Within DFT-HSE06, NiHf (P31m) is found to have a calculated band gap E$_{g}$ of 0.00 eV.

Zn$_{2}$LaAuTe$_{4}$ (P2/m, no. 10) was studied in DFT-HSE06 (remark: doubtful), where its calculated band gap E$_{g}$ equals 0.35 eV.

Within HSE06+D3, MgGeO3 (P21/m) (-1.5% uniaxial strain along [010]) is found to have a calculated band gap E$_{g}$ of 5.33 eV. As measured, unstrained MgGeO3 (Pbca) has an optical gap of 5.68 eV (polycrystal, 295 K, diffuse reflectance).

Within DSH, MgNa$_{2}$SnSe$_{4}$ (I-4, no. 82) is found to have a calculated band gap E$_{g}$ of 3.46 eV.

In3BN3Sb (P3m1) was studied in rev-vdW-DF2, where its calculated band gap E$_{g}$ equals 0.00 eV.

MnFePd$_{2}$Ni$_{4}$ (P4/mmm, no. 123) (+1% equibiaxial strain in (001)) was studied in DFT (LDA), where its calculated band gap E$_{g}$ equals 0.00 eV.

KSbSeTe (R3m, no. 160) was studied in DFT-HSE06, where its calculated band gap E$_{g}$ equals 1.30 eV.

Within DFT-HSE06, C54 TiSi$_{2}$ (sheared by +2.25% between the [100] and [001] axes) is found to have a calculated band gap E$_{g}$ of 0.00 eV. As measured, unstrained TiSi2 (face-centred orthorhombic, Fddd) has a band gap of 0 eV (a metal, no gap).

Ti$_{2}$Ta$_{5}$ (R-3m, no. 166) (uniaxial strain ∥ [11-20]: +2%, transverse dimensions constant) was studied in DFT-r2SCAN, where its calculated band gap E$_{g}$ equals 0.00 eV.

Within MS-B86bl, WO$_{3}$ (R-3c, no. 167) is found to have a calculated band gap E$_{g}$ of 1.13 eV. In the lab, WO3 (P21/c) shows a band gap of 2.7 eV (n-type).

In$_{2}$Al$_{3}$As$_{4}$P (I-4m2, no. 119) was studied in DFT-HSE06, where its calculated band gap E$_{g}$ equals 1.78 eV.

Within DFT-PBEsol, Ru2RhNi2Ga5 (R-3m) (on the lattice of Ru2RhNi2Al5) is found to have a calculated band gap E$_{g}$ of 0.00 eV.

CsUTiTe5 (Pmma) was studied in HSEsol, where its calculated band gap E$_{g}$ equals 0.00 eV.

Within GW (G0W0@PBE), CsRbH$_{2}$ (P4/mmm, no. 123) (-2.4% equibiaxial strain in (110)) is found to have a calculated band gap E$_{g}$ of 4.55 eV.

TaMo$_{2}$ (Fd-3m, no. 227) was studied in rMS-RPBEl, where its calculated band gap E$_{g}$ equals 0.00 eV.

Within revTPSS, MoPt$_{2}$ (Immm, no. 71) (pressure: 8 GPa) is found to have a calculated band gap E$_{g}$ of 0.00 eV.

Within MS2, PbMg2SeTe2 (P3m1) is found to have a calculated band gap E$_{g}$ of 1.30 eV.

Within PBEsol+D3(BJ), RbTlCu2F6 (I422) (at 4 GPa) is found to have a calculated band gap E$_{g}$ of 0.00 eV.

Within PBEsol+SOC, LaAg$_{3}$Al$_{2}$ (P6/mmm, no. 191) is found to have a calculated band gap E$_{g}$ of 0.00 eV.

Within DFT-HSE06, InAl5As5Sb (Cm) (+0.8% uniaxial strain along [010]) is found to have a calculated band gap E$_{g}$ of 1.72 eV.

Within DFT-r2SCAN, Pd$_{7}$Cd (Fm-3m, no. 225) (+2.4% equibiaxial strain in (110)) is found to have a calculated band gap E$_{g}$ of 0.00 eV.

Within DFT-PBEsol, InGa4N5 (Cm) (at 3 GPa) is found to have a calculated band gap E$_{g}$ of 1.10 eV. Experiment gives InGa4N5 (alloy, P63mc) a band gap of 2.66 eV (film, 45 nm, band-edge photoluminescence peak).

Within DFT-HSE06, Fe$_{7}$Ru (Fm-3m, no. 225) is found to have a calculated band gap E$_{g}$ of 0.00 eV.

VCo$_{4}$Al$_{3}$ (P4/mmm, no. 123) was studied in DFT-HSE06, where its calculated band gap E$_{g}$ equals 0.00 eV.